crystal; space group; case; functional; remark; V/N [Å³ per atom]; observed
As1 Cu1 Ga2 S2; I-4m2, tetragonal; -2% uniaxial strain parallel to [100]; PET-MAD-S 1.6+D3(BJ) (machine-learned potential); -; 20; -
Cd1 Mg2 S2 Se1; R3m, rhombohedral; -; rev-vdW-DF2; -; 25; -
B2 Cl3 I3; Pm, monoclinic; under 3 GPa; HSE06+D3; -; 28; -
Au1 In1 Ni1; F-43m, cubic; -; PBEsol; -; 19; -
K2AgSb; Cmcm; -1.5% uniaxial strain along [100]; PBEsol; -; 33; unstrained K2AgSb (C2221): volume 33.97 Å³/atom (diffraction)
Al1 As2 In3 Sb2; P3m1, trigonal; under 2 GPa; HISS+SOC; -; 29; -
Ca1 Cd1 F2 H2 O2; Pm, monoclinic; -; rMS-RPBEl; -; 13; -
BaIn2Te2Se2; C2; -; LDA; -; 32; -
MgZn5CdO7; Cm; -; MACE-MPA-0 (machine-learned potential); -; 13; -
Al1 Ca1 Ga3; I4mm, tetragonal; -; r2SCAN; -; 20; -
monoclinic HfMo2O8; C2/c, monoclinic; (001) plane strained biaxially by -1%; PBEsol; -; 13; -
Cd1 Pb3 S4; Pmmm, orthorhombic; -; GAM; -; 27; -
Ba2 Bi1 Cs2 Sb1; P-4m2, tetragonal; -; PET-MAD-S 1.6 (machine-learned potential); -; 54; -
layered LiRhO2; -; -; r2SCAN; -; 9; -
O3 Sn2; P2_1/c, monoclinic; (001) plane strained biaxially by -1.5%; PBEsol; -; 14; -
Bi2 O2 Se1; I4/mmm, tetragonal; +0.5% uniaxial strain parallel to [100]; PET-OMat-S (machine-learned potential); -; 19; unstrained Bi2 O2 Se1 (I4/mmm): volume 18.49 Å³/atom (diffraction)
AuCuGa2Te2Se2; C2; -; HSE06; -; 26; -
K2 Pb2 S3; C2/m, monoclinic; -; PET-OMAD-S (machine-learned potential); -; 32; -
Au2 Ga1; P6_3/mmc, hexagonal; -; LDA; -; 18; Au2 Ga1 (Cmc21): volume 16.81 Å³/atom (diffraction)
O4 Si1 Ti1; I-4m2, tetragonal; -; HSE06; -; 10; -
Ba2 Na1 O1 Sb1; P4/mmm, tetragonal; -; PBEsol; -; 28; -
O3 S1; P6_322, hexagonal; -; PET-OMat-S (machine-learned potential); -; 8; O3 S1 (Pna21): volume 14.34 Å³/atom (diffraction)
Cs4Pt2S2TeSe; Cm; at 6 GPa; PBEsol; -; 27; -
Hf1 Se4 Ti1; P2/m, monoclinic; under 4 GPa; HSE06+D3(BJ); -; 20; -
RuCuBi2O6; R3; at 2 GPa; HISS; not the ground state; 13; -
Al1 C2 Si1 Ti4; P-6m2, hexagonal; -; rSCAN; -; 13; -
C4 Ti1 V4; I4/m, tetragonal; -; HSE06; -; 10; -
Bi1 Cr1 O3; R-3c, rhombohedral; -; SCAN+rVV10; not the ground state; 12; Bi1 Cr1 O3 (C2/c): volume 11.77 Å³/atom (50 K, diffraction)
Rb4Sr4AsPBi2; I4mm; -; HSE06; -; 43; -
CdI2-type MgCl2; -; -; LDA; -; 21; volume 22.68 Å³/atom (diffraction)
Au6CdAg; Cmmm; -; HSE12; -; 18; -
As1 Ba1 Pt2; I-42d, tetragonal; -; OFR2; -; 27; -